According to vdW-DF-cx, K2NiF4-type La<sub>2</sub>NiO<sub>4</sub> (+5.4% shear strain between [100] and [001]) (remark: not the ground state) has a density of states within about 0.2 eV of the Fermi level of 0.238 states/eV per atom, a spin polarisation near the Fermi level of -19.71 % and a largest spin moment on one atom of 0.657 μB. As measured, unstrained La2NiO4 (P42/ncm) has an ordered moment of 1.7 μB (for Ni, roughly).
According to r2SCAN+SOC, Ba<sub>2</sub>In (P-62m, No. 189) (remark: doubtful) has a density of states within about 0.2 eV of the Fermi level of 1.172 states/eV per atom.
At the hybrid DFT (HSE06) level, Ti<sub>2</sub>Nb<sub>3</sub>Ru<sub>5</sub> (P4/mmm, No. 123) (+3% shear strain between [001] and [110]) shows a density of states within about 0.2 eV of the Fermi level of 0.671 states/eV per atom, an energy relative to the unstrained cell of 3.466 meV/atom and a shear stress of 2.445 GPa.
According to DFT (LDA), IrNiCu3Al5 (P4mm) has a density of states within about 0.2 eV of the Fermi level of 0.305 states/eV per atom.
According to vdW-DF3-opt2, Bi<sub>3</sub>S<sub>4</sub> (R-3m, No. 166) has a density of states within about 0.2 eV of the Fermi level of 0.354 states/eV per atom.
At the DFT (r2SCAN) level, MnPt4Zn (P4/mmm) (remark: not the ground state) shows a density of states within about 0.2 eV of the Fermi level of 0.484 states/eV per atom, a spin polarisation near the Fermi level of 21.73 % and a largest spin moment on one atom of 3.815 μB.
At the DFT (LDA) level, Ti<sub>2</sub>Rh<sub>4</sub>Ni<sub>2</sub>B (I4/mmm, No. 139) (+2% uniaxial strain along [110]) shows a density of states within about 0.2 eV of the Fermi level of 0.662 states/eV per atom.
At the DFT (r2SCAN) level, AgCu<sub>3</sub>S<sub>2</sub> (R-3m, No. 166) shows a density of states within about 0.2 eV of the Fermi level of 0.068 states/eV per atom.
According to MN15-L, CoPd (R-3m, No. 166) (at 6 GPa) has a density of states within about 0.2 eV of the Fermi level of 0.868 states/eV per atom, a mean Fermi velocity of 4.224 10⁵ m/s, a spin polarisation near the Fermi level of -75.15 % and a largest spin moment on one atom of 2.185 μB. Experiment gives CoPd (phase not stated) at ambient pressure an ordered moment of 1.97 μB (for Co, neutron diffraction).
According to DFT (PBEsol), Ti<sub>2</sub>Se (P6<sub>3</sub>/mmc, No. 194) has a density of states within about 0.2 eV of the Fermi level of 0.601 states/eV per atom, a shear modulus (Hill average) of 71.84 GPa, a Young's modulus (Hill average) of 180.2 GPa, an elastic constant C11 of 182.5 GPa, an elastic constant C12 of 72.00 GPa and an elastic constant C13 of 87.26 GPa.
At the DFT (LDA) level, LaCdIn<sub>2</sub>Al<sub>4</sub> (P4/mmm, No. 123) (+3% uniaxial strain along [110]) shows a density of states within about 0.2 eV of the Fermi level of 0.362 states/eV per atom, an energy relative to the unstrained cell of 2.767 meV/atom and a uniaxial stress, positive in tension of 1.306 GPa.
At the OFR2 level, VZnGa (P6<sub>3</sub>/mmc, No. 194) (at 6 GPa) shows a density of states within about 0.2 eV of the Fermi level of 0.582 states/eV per atom, a spin polarisation near the Fermi level of 40.02 % and a largest spin moment on one atom of 1.066 μB.